ZnAl4As4Te in R3m was studied in r2SCAN, where its direction-averaged hole mass m_h (harmonic mean) equals 0.333 m_0, its arithmetic mean of the Voigt and Reuss shear moduli equals 40.01 GPa, its aggregate Young's modulus Y (VRH) equals 100.8 GPa, its C11 equals 131.7 GPa and its C12 equals 43.22 GPa.
BaLaFeTaO6 in I-4 (-2.4% strain applied along the [100] axis) was studied in PBEsol, where its unit cell dimension c equals 8.223 Å, its density ρ equals 7.900 g/cm^3, its average nearest-neighbour interatomic distance equals 2.114 Å, its shortest O–neighbor distance in the first coordination shell equals 1.985 Å, its longest center-to-vertex distance in the O coordination polyhedron equals 2.115 Å and its mean transverse strain ε_trans equals 0.773 %.
Within PBEsol, SrCaMgPAs in Cmc2_1 is found to have a frequency of the lowest Γ-point optical mode (negative values denote imaginary frequencies) of 80.36 1/cm.
ordered Cd0.5Hg0.5S0.5Se0.5 in P3m1 (-0.8% (0001) biaxial strain) was studied in TPSS, where its atomic volume equals 28.2 Å^3/atom.
Experimentally, unstrained LiCrO2 (R-3m) has a volume of 8.76 Å³/atom (diffraction). layered LiCrO2 (+1.6% strain applied along the [0001] axis) was studied in PBEsol (remark: not the ground state), where its atomic volume equals 8.8 Å^3/atom.
Within MACE-MPA-0 (machine-learned potential), NaMg4PAs2 in P4/mmm (remark: doubtful: the cell is unstable against strain in DFT) is found to have a C11 of 75.02 GPa, a C12 of 17.02 GPa, a C13 of 19.87 GPa, a C33 of 78.46 GPa and a C44 of -7.86 GPa.
Within LDA+U, ordered MgHf0.5Zr0.5N2 in P2/m is found to have a calculated band gap of 1.00 eV.
Within SevenNet-l3i5 (machine-learned potential), MgGeO3 in R32 is found to have a frequency of the lowest Γ-point optical mode (negative values denote imaginary frequencies) of 191.9 1/cm.
Co6RhNi in Pmm2 was studied in MACE-MPA-0 (machine-learned potential), where its arithmetic mean of the Voigt and Reuss shear moduli equals 94.10 GPa, its aggregate Young's modulus Y (VRH) equals 244.9 GPa, its VRH Poisson's ratio equals 0.301, its isotropic aggregate V_P equals 5.952 km/s, its speed of sound (shear waves, polycrystal) equals 3.173 km/s and its Debye characteristic temperature from elastic data equals 468.4 K.
Within HISS, CuMn2IO6 in R3 is found to have a calculated band gap of 1.34 eV.
Within rSCAN, Pb2AlNbO6 in Fm-3m (in the Ba2AlNbO6 lattice) is found to have a direction-averaged hole mass m_h (harmonic mean) of 0.470 m_0.
Within PBEsol+DMFT, Ti4O5 in I4/m is found to have a largest screened d-shell local moment in the paramagnetic phase of 0.171 μB, an instantaneous d-shell moment (maximum over sites) of 1.434 μB and a mass enhancement m*/m of 1.356.
ordered Ga0.125Al0.875P0.25As0.75 in Pm was studied in PBEsol, where its formation energy from the elements equals -0.44 eV/atom.
SnMoSe4 in C2/m was studied in rev-vdW-DF2, where its atomic volume equals 24.4 Å^3/atom.
Measurements on Sr2FeWO6 (P21/c) find an ordered moment of 3.86 μB (for Fe, 10 K, neutron powder diffraction). Sr2FeWO6 in Fm-3m was studied in PBEsol, where its density of electronic states g(E) within roughly 0.2 eV on either side of the Fermi level equals 0.191 states/eV per atom, its spin polarization near the Fermi level equals -100 % and its largest local magnetic moment (spin contribution) equals 3.623 μB.
Within PET-OMat-S (machine-learned potential), pyrite-type PdSe2 (shear strain of +3.6% between the [110] and [001] directions) is found to have a total energy per atom referenced to zero strain of 1.485 meV atom⁻¹ and a σ_shear of 0.667 GPa.